Calculated properties

| compound | space group | case | theory | remark | result | experiment |
|---|---|---|---|---|---|---|
| CF₂LuSc | C2/m | - | rVV10 | doubtful | CBM effective mass 0.63 m_0 | - |
| AsCa₂LiO | P4/mmm | - | r2SCAN50 | - | calculated band gap Eg 3.39 eV | - |
| CaGe₂PtSi | I4mm | - | PET-OMat-S (machine-learned potential) | without LO-TO splitting | ω_max(Γ) 378 cm^-1 | - |
| KNa2PO3S | Cm | -1% biaxial strain in the (001) plane | r2SCAN meta-GGA | - | length of lattice vector a 7.595 Å; lattice parameter b 7.824 Å; cell parameter along the c axis 5.496 Å; crystal density 2.515 g cm⁻³; ⟨dNN⟩ 1.948 Å; d_min(O–first shell) 1.534 Å | - |
| HfO₈SiSn₂ | Imm2 | - | HSE06 hybrid DFT | doubtful: it includes the strain energy of another functional's geometry | formation enthalpy -2.32 eV/atom | - |
| GeRu₂SiY | I4mm | - | optB86b-vdW | - | cell volume per atom 17.1 Å³/atom | - |
| FeV | C2/c | - | MACE-MPA-0 (machine-learned potential) | - | cell volume per atom 12.0 Å³/atom | FeV (Pm-3m): volume 12.32 Å³/atom (diffraction) |
| Cr₈Mo | I4/mmm | - | PET-OMat-S (machine-learned potential) | - | G_VRH 112.8 GPa; E_Hill 286.3 GPa; elastic stiffness c11 406.9 GPa; elastic stiffness c12 105.9 GPa; elastic stiffness c13 108.0 GPa; elastic stiffness c33 406.5 GPa | - |
| Pd₃Zn | P-6m2 | cell parameters taken from Cu₃Zn | rSCAN | - | density of states N(E) averaged over approximately EF ± 0.2 eV 0.674 states/eV per atom; mean Fermi velocity ⟨vF⟩ 5.045 10⁵ m/s | - |
| AuKTe | F-43m | - | PET-MAD-S 1.6 (machine-learned potential) | - | formation enthalpy -0.50 eV/atom | - |
| cubic S₂Ti | Fd-3m | - | PBEsol0 | - | calculated minimum direct band gap 0.650 eV | - |
| AlPS₂Se₂ | C2 | - | DFT-LDA | - | directionally averaged hole effective mass (harmonic mean) 0.656 m_0; G_VRH 17.37 GPa; E_Hill 43.32 GPa; Poisson's ratio (Hill) 0.247; longitudinal sound velocity vl (polycrystalline) 3.891 km/s | - |
| CCdN₂ | R-3m | ε_[1-100] = -0.75%, uniaxial | r2SCAN meta-GGA | - | cell volume per atom 13.3 Å³/atom | unstrained CCdN2 (R-3m): volume 13.10 Å³/atom (diffraction) |
| In₄IrNi | P4/mmm | - | GGA-PBEsol | - | density of states N(E) averaged over approximately EF ± 0.2 eV 0.467 states/eV per atom; G_VRH 36.82 GPa; E_Hill 98.91 GPa; elastic stiffness c11 151.3 GPa; elastic stiffness c12 77.24 GPa; elastic stiffness c13 81.71 GPa | - |
| SrSnO3 | Imma | - | r2SCAN+D3(BJ) | without LO-TO splitting | ω_max(Γ) 775 cm^-1 | - |
| wurtzite CdO | - | +4.5% isotropic strain within the (10-10) plane | vdW-DF3-opt2 | without LO-TO splitting | ω_max(Γ) 429 cm^-1 | unstrained CdO (rocksalt, Fm-3m): highest zone-centre phonon 262 cm⁻¹ (infrared measurements) |